DFT results

IrCoNi<sub>2</sub>Si<sub>4</sub> (Pm), +1.2% biaxial strain in the (001) plane by GFN1-xTB (tight binding) (remark: doubtful: it relaxed to a cell whose proportions differ from the given one's by over 8%) -> volume 14 Å³ per atom
PtNiCu<sub>2</sub> (C2/m), +1.5% biaxial strain in the (010) plane by PET-OMat-S (machine-learned potential) -> volume 13 Å³ per atom
PtPd<sub>3</sub>CuAl<sub>3</sub> (P4mm) by r²SCAN -> volume 14 Å³ per atom
LiPdO<sub>6</sub>Cl (P312) by RPBE -> volume 11 Å³ per atom
CdVO<sub>3</sub> (Cmcm), started as Cmc21 by LDA -> volume 16 Å³ per atom; vs experimental value: CdVO3 (Pnma): volume 13.39 Å³/atom (diffraction)
full-Heusler NbFe<sub>2</sub>Al by PET-OMat-S (machine-learned potential) -> volume 13 Å³ per atom
ordered Ge<sub>0.75</sub>Si<sub>0.25</sub> (P3m1), +3.6% uniaxial strain along [11-20] by PET-OMAD-S (machine-learned potential) -> volume 22 Å³ per atom
lithium gallium selenide (LiGaSe<sub>2</sub>) (R3m), Pm order with 50% unlike pairs by revPBE+D3(BJ) -> volume 22 Å³ per atom; vs experimental value: LiGaSe2 (Pna21): volume 22.98 Å³/atom (diffraction)
Ta3Al5 (Pmmm) by GGA-PBEsol -> volume 16 Å³ per atom
HfZrGeSiO<sub>8</sub> (I-4) by SevenNet-0+D3(BJ) (machine-learned potential) -> volume 10 Å³ per atom
L10 PdFe (P4/mmm) by EAM (force field) -> volume 13 Å³ per atom
sodium orthovanadate (Na<sub>3</sub>VO<sub>4</sub>) (I-42m) by r²SCAN -> volume 15 Å³ per atom
CdHg<sub>3</sub>Zn<sub>2</sub>O<sub>6</sub> (P3m1), at 12 GPa by PET-MAD-S 1.6 (machine-learned potential) -> volume 14 Å³ per atom
PtCoSi<sub>2</sub> (Pmc2<sub>1</sub>), +1.2% uniaxial strain along [100] by LDA -> volume 13 Å³ per atom
ordered In<sub>0.5</sub>Al<sub>0.5</sub>N (R3m) by r²SCAN -> volume 13 Å³ per atom
HfSiO4 (Cmmm) by CHGNet 0.3.0 (machine-learned potential) -> volume 10 Å³ per atom; vs experimental value: HfSiO4 (I41/amd): volume 10.73 Å³/atom (diffraction)
lutetium scandate (LuScO<sub>3</sub>) (P3m1) by LDA -> volume 11 Å³ per atom
AgBr (F-43m) by GGA-PBEsol -> volume 29 Å³ per atom; vs experimental value: AgBr (Fm-3m): volume 24.07 Å³/atom (diffraction)
vanadium dioxide (VO<sub>2</sub>) (I4<sub>1</sub>/amd), at 3 GPa by CHGNet 0.3.0 (machine-learned potential) -> volume 11 Å³ per atom; vs experimental value: VO2 (P21/c) at ambient pressure: volume 9.79 Å³/atom (diffraction)
W2SSe3 (C2/m) by rev-vdW-DF2 -> volume 20 Å³ per atom
InGaAsSb (Pmm2), +3% biaxial strain in the (001) plane by LAK -> volume 31 Å³ per atom
Ca<sub>6</sub>PSbCl<sub>6</sub> (P4/mmm) by GGA-PBE -> volume 29 Å³ per atom
ordered Ga<sub>0.5</sub>Al<sub>0.5</sub>P (P-4m2), -1.2% biaxial strain in the (110) plane by PET-OMAD-S (machine-learned potential) -> volume 20 Å³ per atom
AgInAu<sub>2</sub>Sn (P3m1), at 4 GPa by revPBE -> volume 22 Å³ per atom
MoTiS<sub>4</sub> (P-3m1), +1.5% biaxial strain in the (0001) plane by PBE+D3(BJ) -> volume 18 Å³ per atom
ZrNb5N6 (R32) by GGA-PBEsol -> volume 11 Å³ per atom
In<sub>4</sub>Te<sub>2</sub>SeS (P3m1), P3m1 order with 25% unlike pairs by PBE+D3(BJ) -> volume 31 Å³ per atom
Ru<sub>4</sub>C (Pm-3m) by r²SCAN -> volume 13 Å³ per atom
rhombohedral perovskite potassium niobate, -1.6% uniaxial strain along [11-20] by PET-OMAD-S (machine-learned potential) -> volume 13 Å³ per atom; vs experimental value: unstrained KNbO3 (P4mm): volume 12.98 Å³/atom (diffraction)
fcc ruthenium by r²SCAN+rVV10 -> volume 14 Å³ per atom; vs experimental value: Ru (P63/mmc): volume 13.57 Å³/atom (diffraction)
TiVO4 (Pnc2) by PET-OMat-S (machine-learned potential) -> volume 10 Å³ per atom
TaWMo4P6 (Pmm2) by GGA-PBEsol -> volume 14 Å³ per atom